First-principles data

GAM predicts that Ta3NbRu12 (No. 229) has a density of states within about 0.4 eV of the Fermi level of 1.199 states/eV per atom and an energy of mixing from NbRu3 and TaRu3 in the Pm-3m structure of -0.152 meV/atom. r²SCAN predicts that Fe5Al4Si (No. 123) (remark: doubtful: it relaxed to a cell whose proportions differ from the given one's by over 8%) has a net magnetic moment of 0.58 μB per atom. Experimentally, Sc2O3 (Ia-3) has a formation enthalpy of -1908 kJ/mol (298 K, Kubaschewski thermochemical tables). PBEsol predicts that scandium oxide (No. 167) has a formation energy of -3.63 eV per atom. r²SCAN predicts that Be25As2Te27 (No. 44) (pair arrangement: intermediate) (remark: doubtful) has an interaction energy of the pair (negative for attraction) of -0.229 eV. LDA predicts that Ge replacing Fe (GeFe) in cubic perovskite strontium ferrate(IV) (No. 221) (12.5% Ge substitution) has a density of states within about 0.4 eV of the Fermi level of 0.273 states/eV per atom, a spin polarisation near the Fermi level of -26.30 %, a net spin moment of the cell of 24.46 μB and a largest spin moment on one atom of 2.935 μB. r²SCAN predicts that P replacing Sb (PSb) in ZnSiSb2 (No. 122) (1 of 32 replaced) has a lattice constant a of 6.043 Å, a lattice constant c of 11.89 Å, a mean distance from the doped site to its 4 nearest neighbours of 2.372 Å and a change in volume per atom of -1.115 %. r2SCAN+rVV10 predicts that Ca3NiIn3Ge2 (No. 189) has a formation energy of -0.59 eV per atom. r2SCAN+rVV10 gives a neutral Zr-on-Al antisite (ZrAl) in Zr3PdCu2Al3 (No. 157) (27-atom simulation cell) a density of states within about 0.4 eV of the Fermi level of 0.552 states/eV per atom. PBEsol predicts that Au substituting for Rh in Zr4RhCu3 (R-3m) (1 in 4) has a density of states within about 0.4 eV of the Fermi level of 0.917 states/eV per atom. AM05 gives Rh2Ga2Ge(10-10) surface (No. 164) (14.3 Å thick film) a work function of 4.30 eV. N12 predicts that Bi replacing Ge (BiGe) in Ge3Si3N8 (No. 146) (1 of 6 replaced) has a theoretical widest gap near the Fermi level of 1.258 eV and a theoretical gap between filled and empty levels of 0.085 eV. rVV10 gives P replacing S (PS) (next to 2 In and 1 Sc) in ScInS3 (No. 9) (1 of 18 replaced) a net spin moment of the cell of 1 μB and a largest spin moment on one atom of 0.438 μB. r²SCAN gives Ga replacing Si (GaSi) (site 2 of 2) in GeSi2N4 (No. 11) (12.5% Ga substitution) a lattice constant a of 7.811 Å, a lattice constant b of 2.981 Å, a lattice constant c of 7.847 Å, a mean distance from the doped site to its 4 nearest neighbours of 1.880 Å and a change in volume per atom of 2.407 %. OFR2 gives NiAs-type aluminum arsenide (No. 194) a density of states within about 0.4 eV of the Fermi level of 0.209 states/eV per atom. HSE06 predicts that Cu replacing Ru (CuRu) in modified-fluorite ruthenium dioxide (1 of 8 replaced) has a substitution energy of 3.12 eV. HSE06 predicts that Co replacing Ni (CoNi) in nickel monosilicide (No. 59) (1 of 16 replaced) has a substitution energy of 0.26 eV. HSE12 predicts that a (001) film of AgBS2 (about 9 Å thick (on the ordered crystal's own axes), with Se for the outermost S) has a theoretical band gap of 2.99 eV. r2SCAN+rVV10 gives Sc2NiAg (No. 123) a volume of 17.5 Å³ per atom. WC gives Sr3Zn8Ga3 (No. 12) a density of states within about 0.4 eV of the Fermi level of 0.404 states/eV per atom. OFR2 gives AgSnBi(100) surface (No. 107) (6.7 Å thick film) (remark: doubtful) a density of states within about 0.2 eV of the Fermi level of 0.486 states/eV per atom. PBEsol gives FePtPd2Ni4 (Pmmm) a lattice constant a of 3.571 Å, a lattice constant b of 3.708 Å and a lattice constant c of 7.408 Å. PBEsol gives a (11-20) film of LaFe2Si (about 8 Å thick (on the ordered crystal's own axes), with Ni for the outermost Fe) a work function of 3.81 eV. HSE06 predicts that rubidium calcium chloride(11-20) surface (No. 161) (3.8 Å thick film) has an ionization potential of 7.62 eV. PBEsol+DMFT predicts that L21 CrCo2Ge(110) surface (4.0 Å thick film) has a largest lasting moment of a d shell in the paramagnet of 3.187 μB and a largest instantaneous moment of a d shell of 3.523 μB. HISS+SOC predicts that Pb4SnS4Se(010) surface (No. 44) (5.9 Å thick film) has an ionization potential of 4.94 eV. r²SCAN predicts that Sr3CaPt2Cu2Al8 (No. 8) has a density of 5.019 g/cm³, a mean distance to the nearest neighbour of 2.656 Å, a lattice constant a of 8.365 Å, a lattice constant b of 14.52 Å, a lattice constant c of 6.022 Å and a β of the conventional cell of 110.4 °. PBEsol predicts that O substituting for B in NiB (Cmcm) (1 in 12) has a density of states within about 0.4 eV of the Fermi level of 0.384 states/eV per atom. r²SCAN gives Nb4Co4SiGe3 (No. 215) a shear modulus (Hill average) of 111.4 GPa, a Young's modulus (Hill average) of 281.6 GPa, an energy of mixing from NbCoGe and NbCoSi in the F-43m structure of 0.277 meV/atom, a Poisson's ratio (Hill average) of 0.265, a longitudinal speed of sound in a polycrystal of 6.654 km/s and a transverse speed of sound in a polycrystal of 3.764 km/s. PET-OMAD-S (machine-learned potential) gives CaPtAuAl2 (No. 129) (remark: without LO-TO splitting) a highest zone-center phonon frequency of 346 cm⁻¹. HSE06 gives a neutral Sb-on-Sc antisite (SbSc) (next to 3 S and 3 Sb) in Sc4SbS3 (No. 194) (48-atom simulation cell) a density of states within about 0.4 eV of the Fermi level of 0.371 states/eV per atom. BEEF-vdW predicts that the (110) surface of alpha-PbO2-type SnO2 (Pbcn) (7.3 Å film) (remark: doubtful: it includes the strain energy of another functional's geometry) has a surface energy of 1.32 J/m². Experimentally, CaTiO3 (Pnma) has a band gap of 3.6 eV (orthorhombic). MGGAC predicts that orthorhombic calcium titanate (No. 62) has a theoretical widest gap near the Fermi level of 3.090 eV and a theoretical gap between filled and empty levels of 3.090 eV.